alpha-quartz silica ((0001)-plane biaxial strain: +1%) was studied in non-SCC DFTB (tight binding), where its average volume per atom equals 12.5 Å3/atom. Experimentally, unstrained SiO2 (P3221) has a volume of 12.55 Å³/atom (diffraction).